DFT results

According to HSE06@PBE, ordered Mg0.5Hg0.5F2 (No. 65) (under biaxial strain of +1.6% in the (100) plane, other dimensions fixed) has a calculated band gap E_g of 4.01 eV.

According to HSE06@PBE, GaLuO3 (No. 12) has a calculated band gap E_g of 4.60 eV.

At the HSE06@PBE level, zinc telluride (No. 186) shows a calculated band gap E_g of 2.23 eV. In the lab, ZnTe (F-43m) shows a band gap of 2.26 eV (bulk).

According to LDA, ordered AlP0.4As0.6 (No. 160) has a calculated band gap E_g of 1.24 eV.

According to r2SCAN+rVV10, Ca3AsBi (No. 221) has a calculated band gap E_g of 0.38 eV.

At the r2SCAN level, BaGaGeH (No. 156) shows a calculated band gap E_g of 0.50 eV.

At the PBE level, GdFeO3-type barium zirconium trisulfide (ε_biax = -1.5% in the (010) plane) shows a calculated band gap E_g of 0.90 eV. In the lab, unstrained BaZrS3 (distorted perovskite, Pnma) shows a band gap of 1.85 eV (ceramic, optical measurement).

At the PBE+D3(BJ) level, ordered ZnSn0.5Si0.5O3 (No. 146) (ε_biax = +1.6% in the (0001) plane) shows a calculated band gap E_g of 2.08 eV.

According to HSE06@PBE, Na2BaMgP2O8 (P-3) (-1.5% biaxial strain in the (0001) plane) has a calculated band gap E_g of 6.93 eV.

According to PBE, Ru5Rh (No. 25) (+1.5% axial strain in the [100] direction) has a calculated band gap E_g of 0.00 eV.

According to PBEsol, L12 Pt3Ga (+0.75% axial strain in the [111] direction) has a calculated band gap E_g of 0.00 eV.

At the PW91 level, Hf4Al2CN (No. 164) (ε_biax = -0.8% in the (0001) plane) shows a calculated band gap E_g of 0.00 eV.